Computed values

kesterite-type CZTS by CHGNet 0.3.0 (machine-learned potential) => mean atomic volume 20 Å3/atom; vs measured: volume = 20.02 Å³/atom (293 K, diffraction)